DFT results

With rVV10, we obtain for LaBr₂I (space group No. 166) (remark: without LO-TO splitting) a highest-frequency Γ mode without LO–TO splitting of 168 1/cm.
With PBEsol, we obtain for Zr₃NiO (zirconium nickel oxide) (space group No. 63) (under biaxial strain of +2% in the (001) plane, other dimensions fixed) (remark: without LO-TO splitting) a highest-frequency Γ mode without LO–TO splitting of 397 1/cm.
Calculations on δ′-NbN (space group P63/mmc) (+1.6% uniaxial strain along [0001], other dimensions held) with SevenNet-l3i5 (machine-learned potential) (remark: without LO-TO splitting) yield a highest-frequency Γ mode without LO–TO splitting of 642 1/cm.
Calculations on ScPOTeSe₂ (space group No. 1) with SevenNet-l3i5 (machine-learned potential) (remark: without LO-TO splitting) yield a highest-frequency Γ mode without LO–TO splitting of 897 1/cm.
Calculations on Cu₂InFeSe₄ (copper indium iron selenide) (space group No. 121) with r2SCAN (remark: without LO-TO splitting) yield a highest-frequency Γ mode without LO–TO splitting of 260 1/cm.
Calculations on half-Heusler TiPtGe (space group F-43m) (at 6 GPa) with PBEsol (remark: without LO-TO splitting) yield a highest-frequency Γ mode without LO–TO splitting of 265 1/cm.
In experiments on NbS2 (3-layer polytype, R3m), the highest zone-centre phonon is 450 cm⁻¹ (Raman spectroscopy). Calculations on NbS₂ (niobium sulfide) (space group No. 194) with rVV10 (remark: without LO-TO splitting) yield a highest-frequency Γ mode without LO–TO splitting of 389 1/cm.
With r2SCAN, we obtain for ScZr2N3 (space group P-3m1) (remark: without LO-TO splitting) a highest-frequency Γ mode without LO–TO splitting of 540 1/cm.
With HSE06, we obtain for Cu3Au-type Pt₃Cd (remark: without LO-TO splitting) a highest-frequency Γ mode without LO–TO splitting of 191 1/cm.
With HSE06, we obtain for Co₂Sn₂Ge (cobalt tin germanide) (space group No. 164) (remark: without LO-TO splitting) a highest-frequency Γ mode without LO–TO splitting of 197 1/cm.
With HSE06, we obtain for CdSc₂InN (cadmium scandium indium nitride) (space group No. 123) (remark: without LO-TO splitting) a highest-frequency Γ mode without LO–TO splitting of 361 1/cm.
With PBEsol, we obtain for BeZn₃Te₄ (beryllium zinc telluride) (space group No. 215) (under biaxial strain of +3% in the (001) plane, other dimensions fixed) (remark: without LO-TO splitting) a highest-frequency Γ mode without LO–TO splitting of 389 1/cm.
Calculations on Co2ZnGe2 (space group P-3m1) with HSE06 (remark: without LO-TO splitting) yield a highest-frequency Γ mode without LO–TO splitting of 304 1/cm.
With PET-OMat-S (machine-learned potential), we obtain for Cd₄SSe₃ (space group No. 160) (ε_biax = -2% in the (0001) plane) (remark: without LO-TO splitting) a highest-frequency Γ mode without LO–TO splitting of 264 1/cm.
With MACE-MPA-0 (machine-learned potential), we obtain for MgW₄AlC₂ (magnesium tungsten aluminum carbide) (space group No. 187) (remark: without LO-TO splitting) a highest-frequency Γ mode without LO–TO splitting of 413 1/cm.
With r2SCAN, we obtain for Cu₂CaSnSSe₃ (space group No. 8) (remark: without LO-TO splitting) a highest-frequency Γ mode without LO–TO splitting of 329 1/cm.